Formula & Space group & System & Functional & Remark & Result & experiment \\
\hline
Al$_{5}$GaN$_{6}$ & Amm2 & neutral Vac$_{N}$ (site 2 of 6), 48-atom cell & sX-LDA & - & computed widest DOS gap near the Fermi level E$_{F}$ 2.231 eV; computed E$_{gap}$ (HOMO-LUMO) 0.561 eV; total spin magnetic moment of the cell 1 Bohr magnetons; largest single-site spin moment (m$_{max}$) 0.099 Bohr magnetons & - \\
CHf$_{2}$Se MAX phase & - & - & HSEsol & - & average DOS within approximately ±0.4 eV of the Fermi level 0.176 states/eV per atom & - \\
cubic antiperovskite Ca$_{3}$OSi & - & Sn$_{Si}$, 1 in 7 & hybrid DFT (HSE06) & - & computed widest DOS gap near the Fermi level E$_{F}$ 0.452 eV; computed E$_{gap}$ (HOMO-LUMO) 0.452 eV & undoped Ca3OSi (Pnma): band gap 0.87 eV (powder, diffuse reflectance) \\
laitakarite (Bi4Se3) & R-3m & C substituting for Se (3-fold site), 1 in 12 & HISS & - & computed widest DOS gap near the Fermi level E$_{F}$ 0.257 eV; computed E$_{gap}$ (HOMO-LUMO) 0.000 eV & - \\
BeHgPb$_{2}$S$_{4}$ & P-42m & - & DFT (r2SCAN) & - & volume 26.4 Å³ per atom & - \\
AsCuPd$_{6}$ & I4/mmm & - & optPBE-vdW & doubtful: it includes the strain energy of another functional's geometry & E$_{f}$ -0.14 eV/atom & - \\
CaMgS2O8 & P-3m1 & - & DFT (PBEsol) & doubtful & hole effective mass m$_{h}$* harmonically averaged over directions 2.541 m_e & - \\
wurtz-kesterite CoLi$_{2}$S$_{4}$Sn & - & Zn$_{Li}$ (site 2 of 2), 1 in 8 & r2SCAN+rVV10 & - & energy of substitution 1.53 eV & - \\
TaTeSe3 & Ama2 & - & DFT (r2SCAN) & - & computed E$_{g}$ 0.00 eV & - \\
Cl$_{5}$Cs$_{2}$Sc & P4/mmm & Hf$_{Sc}$, 1 in 4 & MACE-MPA-0 (machine-learned potential) & - & energy of substitution 1.71 eV & - \\
Pd$_{2}$VZn(110) surface & P4/mmm & 5.8 Å film & DFT (r2SCAN) & - & surface energy σ 1.89 J m⁻² & - \\
BCsH$_{4}$(110) surface & F-43m & 12.8 Å film & HLE16 & - & EA 1.29 eV & - \\
Ca$_{2}$CrN$_{3}$(100) surface & P-1 & 9.4 Å film & TASK & - & E$_{vac}$ − E$_{VBM}$ 2.02 eV & - \\
Ti3Pd4 & I4/mmm & - & MS-PBEl & - & average DOS within approximately ±0.2 eV of the Fermi level 0.997 states/eV per atom & - \\
P$_{3}$Se$_{2}$TeY$_{6}$ & P-1 & S$_{Se}$, 1 in 6 & SCAN+rVV10 & - & average DOS within approximately ±0.4 eV of the Fermi level 0.316 states/eV per atom & - \\
N$_{2}$WZn & P6$_{3}$mc & Bi$_{W}$, 1 in 8 & hybrid DFT (HSE06) & doubtful: it includes the strain energy of another functional's geometry & energy of substitution 9.36 eV & - \\
LaRuSn$_{3}$(100) surface & I4mm & 7.1 Å film & DFT (r2SCAN) & - & avg. NN distance r$_{NN}$ 2.743 angstrom; film thickness measured between the outermost atomic centers 5.106 angstrom; shortest interatomic contact 2.530 angstrom & - \\
N$_{7}$Nb$_{2}$Ta$_{3}$V$_{2}$ & P3m1 & W$_{Ta}$ (site 2 of 3), 16.7% W & DFT (r2SCAN) & - & computed E$_{gap}$ (HOMO-LUMO) 0.000 eV & - \\
Cd$_{5}$Se$_{8}$Sn$_{3}$ & R-3m & neutral Sn$_{Cd}$ (site 2 of 3), 32-atom cell & DFT (r2SCAN) & - & average outward relaxation of the first-neighbor shell around the defect 0.074 angstrom; maximum host-atom displacement 0.079 angstrom & - \\
Ga$_{5}$Ti$_{4}$V(110) surface & P4/mmm & 7.7 Å film & SG4 & - & average DOS within approximately ±0.2 eV of the Fermi level 0.969 states/eV per atom & - \\
AuCuInY(110) surface & F-43m & 9.5 Å film & r2SCAN+SOC & - & vacuum work function 3.88 eV & - \\
AsNaTe$_{2}$Zr$_{2}$ & R-3m & neutral Na$_{Te}$, 24-atom cell & DFT (PBEsol) & - & average DOS within approximately ±0.4 eV of the Fermi level 0.305 states/eV per atom & - \\
CoCu$_{4}$S$_{7}$Si$_{2}$ & C2 & - & DFT (r2SCAN) & not the ground state & magnetization M 0.21 μB per atom & - \\
Ba2GeP2 & P21/c & - & hybrid DFT (HSE06) & - & computed E$_{g}$ 0.98 eV & - \\